DFT results

A (101)-oriented surface of CsKTe (P4/nmm, tetragonal) was studied in r2SCAN+rVV10, where its surface energy γ equals 0.25 J m⁻².

Within DFT-r2SCAN, BaSm₂O₄ (Pnma, orthorhombic) is found to have a cell volume per atom of 16.6 Å^3/atom.

Within PBEsol, with HSE06's band energies, Ca₃Al₂P₄ (C2/c, monoclinic) is found to have a momentum relaxation time τm for holes of 24 fs, a μh (best axis, full matrix elements) of 140 cm2/V·s, a p-type Seebeck coefficient magnitude predicted by that model for 10¹⁸ carriers/cm³ of 360 μV K⁻¹, a density of states effective mass m*d of holes from HSE06 bands of 0.49 m_e, a weighted electron mobility μ(m*_DOS/me)^(3/2) of 35 cm2/V·s and a p-type weighted mobility μp(md*/m0)^(3/2) of 34 cm2/V·s.

Hf₂Se₃S₃ (Pm, monoclinic) was studied in DD-r2SCANH with spin-orbit coupling, where its energy by which the lowest direct gap exceeds the band gap with the DD-r2SCANH functional equals 0.12 eV.

InGa2AlO6 (Cm) was studied in DFT-r2SCAN, where its shear modulus equals 71 GPa and its elastic modulus (E) equals 186 GPa.

ScTi2N2 (Immm) was studied in DFT-r2SCAN, where its shear modulus equals 133 GPa and its elastic modulus (E) equals 321 GPa.

Within DFT-r2SCAN, Cu₂SiSe₃ (Cc, monoclinic) is found to have a lattice thermal conductivity along the most conductive direction at 300 K (BTE, r2SCAN) of 3.84 W/m-K.

MnFe2Co (F-43m) was studied in DFT-r2SCAN, where its ΔHf equals 0.01 eV atom⁻¹.

CdP₂ (Pna2₁, orthorhombic) was studied in evGW0 from r2SCAN, where its evGW0 direct band gap equals 2.58 eV. In the lab, CdP2 (P43212) shows a band gap of 2.02 eV (single crystal, 293 K).

Within r2SCAN+rVV10, Mo₂SeS₃ (P2₁/m, monoclinic) is found to have a density of 5.41 g cm⁻³, an E_hull (compound itself excluded from the hull) of 3 meV per atom and an E_coh per atom of 4.92 eV atom⁻¹.

Within r2SCAN+rVV10, SiTeS (C2/m) is found to have a theoretical EP at the smallest direct gap of 0.12 eV.

Li₂ZrWO₆ (R3, rhombohedral) was studied in r2SCAN, of the electrons alone, at long wavelengths, where its optical birefringence equals 0.009 and its RI equals 2.182.

Ca₂GaGeN (P2₁/m, monoclinic) was studied in r2SCAN+rVV10, where its magnetization M equals 0.00 μB per atom.

HfAs2 (Pnma) was studied in r2SCAN, for the best-conducting or the mean polarisation (remark: above a zero of ε1 at 0.23 eV that is too damped to count), where its energy ħω_pl of the lowest plasma resonance (highest-conductivity or mean polarisation) equals 19.90 eV.

Within r2SCAN+U, Cu₆MoO₈ (R3̄, rhombohedral) is found to have a shear modulus of 40 GPa and an elastic modulus (E) of 111 GPa.

Within DFT-r2SCAN, Hf₂Ti₂N₃ (C2/m, monoclinic) is found to have a density of 9.78 g cm⁻³, an E_hull (compound itself excluded from the hull) of 0 meV per atom, an E_coh per atom of 6.95 eV atom⁻¹ and a Fermi-level density of states of 0.42 per eV per atom.

Within DFT-r2SCAN, W₇Mo (R3̄m, rhombohedral) is found to have a density of 18.08 g cm⁻³, an E_hull (compound itself excluded from the hull) of -1 meV per atom, an E_coh per atom of 7.68 eV atom⁻¹ and a Fermi-level density of states of 0.37 per eV per atom.

Within r2SCAN+rVV10, Bi2TiO5 (Cmc21) is found to have a cell volume per atom of 15.0 Å^3/atom.

Within r2SCAN+rVV10, stannite-type Cu₂ZnGeTe₄ (nonmagnetic calculation) is found to have a density of 6.01 g cm⁻³, an E_coh per atom of 3.21 eV atom⁻¹ and a Fermi-level density of states of 0.036 per eV per atom. As measured, Cu2ZnGeTe4 (stannite, I-42m) has a density of 6.067 g/cm³ (300 K, X-ray).

BaZnOS (Cmcm, orthorhombic) was studied in BSE on r2SCAN, where its linear dichroism in S K-edge XAS equals 0.32 Mb and its BSE core-exciton binding energy of the first S K-edge peak equals -0.6 eV.

Mg₂Cu₃Be (P6₃/mmc, hexagonal) was studied in linear response in r2SCAN, where its r2SCAN e-ph coupling parameter λ (incl. SOC correction, if any) equals 0.28.

Within DFT-HSE06, GaSb is found to have a theoretical Eg (direct) of 0.75 eV, a theoretical electronic band gap Eg with SOC included of 0.51 eV, a density of 5.50 g cm⁻³ and an E_hull (compound itself excluded from the hull) of -252 meV per atom. Experiment gives it a band gap of 0.7 eV (zincblende, 300 K), a band gap of 0.7 eV (ZnS type, 298 K) and a density of 5.6 g/cm³ (solid at its melting point).

Within r2SCAN0, Sr₂AlTaO₆ (P4/mmm, tetragonal) is found to have a ΔHf of -3.35 eV atom⁻¹.

Within perturbation theory (r2SCAN), Mg₂HgCdS₄ (I4̄2m, tetragonal) is found to have an AMSET input high-frequency relative permittivity of 5.0.